Simulation summary

- tetragonal Pb<sub>2</sub>CdSn<sub>3</sub>Te<sub>6</sub> (P4/mmm), -1% uniaxial strain along [110]: PBE atomic volume 33.1 Å³/atom
- trigonal PbGe<sub>2</sub>SiO<sub>8</sub> (P3): PBE atomic volume 19.4 Å³/atom
- orthorhombic CuSbS<sub>2</sub> (Pnma), +0.5% uniaxial strain along [001]: PET-OMat-S (machine-learned potential) atomic volume 21.3 Å³/atom; vs experiment: unstrained CuSbS2 (Pnma): volume 20.70 Å³/atom (diffraction)
- MgZn3O4 (P3m1), +1.2% biaxial strain in the (11-20) plane: rigid-ion Morse (force field) atomic volume 11.8 Å³/atom
- orthorhombic HfTiV<sub>2</sub>O<sub>8</sub> (Cmm2), +1% biaxial strain in the (010) plane: PET-OMat-S (machine-learned potential) atomic volume 11.2 Å³/atom
- Al2PSb (P4/mmm): PBE atomic volume 20.5 Å³/atom
- orthorhombic Ni<sub>2</sub>AlAs (Pmc2<sub>1</sub>), -1% biaxial strain in the (010) plane: PBE atomic volume 13.5 Å³/atom
- TiTaSi4 (F222), -1% biaxial strain in the (010) plane: r²SCAN atomic volume 14.0 Å³/atom